DFT results

When Cs$_{5}$BiO (space group No. 71) is calculated with r2SCAN+rVV10, the V/N is 43.0 Å³ per atom. When Ag2ZnAl (space group Pmm2) is calculated with r2SCAN, the V/N is 16.1 Å³ per atom. When Y$_{5}$Ge$_{2}$Bi$_{2}$ (space group No. 64) is calculated with r2SCAN+rVV10, the V/N is 27.0 Å³ per atom. We ran r2SCAN on BiU$_{2}$N$_{2}$ (space group No. 139) and found that its V/N is 19.5 Å³ per atom. In experiments on it, the volume is 19.37 Å³/atom (diffraction).